First-principles data

* Co$_3$NiPt$_4$ (space group Im-3m): EAM (force field) bulk modulus 227 GPa
* ordered Ga$_{0.75}$Al$_{0.25}$N (space group R-3m): MACE-MPA-0 (machine-learned potential) bulk modulus 212 GPa
* In$_3$Ga$_2$P$_4$As (space group R3m), -1.5% uniaxial strain along [0001]: SevenNet-0 (machine-learned potential) volume 24.6 Å³/atom
* RbCaInP2 (space group P-4m2), +2.4% biaxial strain in the (001) plane, other dimensions held: PBEsol+D3(BJ) energy relative to the unstrained cell 7.956 meV/atom, mean in-plane stress, positive in tension 1.710 GPa
* MoRu$_2$IrO$_8$ (space group Pmmm): PBEsol (remark: doubtful: it includes the strain energy of another functional's geometry) formation energy -1.25 eV/atom
* BAl$_5$N$_5$P (space group P3m1), +2.4% uniaxial strain along [0001]: HSE06@PBE calculated band gap 2.06 eV
* Sn$_2$GeSeTe$_2$ (space group P-3m1), +3.6% shear strain between [0001] and [1-100]: optB88-vdW energy relative to the unstrained cell 5.512 meV/atom, shear stress 1.621 GPa
* Ni$_5$Cu$_3$Al$_4$ (space group P3m1), at 15 GPa: PBEsol change in volume -7.100 %
* 4H-Ge (space group P63/mmc): PBE volume 24.0 Å³/atom; vs measured: Ge (Fd-3m): volume = 22.63 Å³/atom (298 K, diffraction)
* Ag$_3$Cu$_3$Sn$_2$ (space group Pm), +2% biaxial strain in the (001) plane: PBE longest distance from Cu to its first shell of neighbours 3.229 Å, strain normal to the (001) plane -3.397 %
* MgHgF4 (space group Cmmm), +1.6% biaxial strain in the (100) plane: CHGNet 0.3.0 (machine-learned potential) volume 14.8 Å³/atom
* In$_2$NAs (space group R3m), +2% uniaxial strain along [0001]: LDA density of states within about 0.2 eV of the Fermi level 0.161 states/eV per atom
* CaAl2CGe (space group P3m1): PBE (remark: doubtful) density 3.401 g/cm³, mean distance to the nearest neighbour 2.346 Å, lattice constant c 6.789 Å, mean distance from the Ca site to its 15 nearest neighbours 3.288 Å
* CuAu-ordered GaP$_{0.5}$As$_{0.5}$: GFN1-xTB (tight binding) volume 23.2 Å³/atom
* ordered Mg$_{0.5}$Zn$_{0.5}$O (space group R-3m), -4.5% biaxial strain in the (0001) plane, other dimensions held: HSE06@PBE calculated band gap 5.11 eV; vs measured: Mg0.5Zn0.5O (alloy, P63mc): band gap = 4.5 eV (film)
* TaNbN (space group P4/nmm), +0.8% uniaxial strain along [110]: PBEsol volume 12.9 Å³/atom
* ordered HgSe$_{0.4}$Te$_{0.6}$ (space group C2), +1.5% biaxial strain in the (001) plane: LDA energy relative to the unstrained cell 1.941 meV/atom, mean in-plane stress, positive in tension 0.725 GPa
* BiAlO$_3$ (space group R3m): rSCAN volume 12.8 Å³/atom
* Cd3Hg2S3Se2 (space group R3m), -1.5% biaxial strain in the (0001) plane, other dimensions held: PET-MAD-S 1.6+D3(BJ) (machine-learned potential) (remark: without LO-TO splitting) highest zone-center phonon frequency 300 cm-1
* ZrGeSi2O8 (space group Imm2): MS2 (remark: doubtful: it includes the strain energy of another functional's geometry) formation energy -2.47 eV/atom
* In$_4$Te$_2$SeS, 2D sheet, +1.5% uniaxial strain along a shortest lattice vector: HSE06@PBE calculated band gap 1.53 eV
* WTiSe2Te2 (space group P3m1): r²SCAN+rVV10 calculated band gap 0.00 eV
* ZnNi$_2$O$_4$ (space group Fd-3m): PBEsol lattice constant a 8.159 Å, density 6.036 g/cm³, mean distance to the nearest neighbour 1.939 Å, shortest distance from Zn to its first shell of neighbours 1.958 Å, longest distance from Zn to its first shell of neighbours 1.958 Å
* wurtzite InSb, +2.4% uniaxial strain along [11-20]: PBE (remark: without LO-TO splitting) highest zone-center phonon frequency 165 cm-1; vs measured: unstrained InSb (zinc blende, F-43m): highest zone-centre phonon = 180 cm⁻¹ (Raman spectroscopy)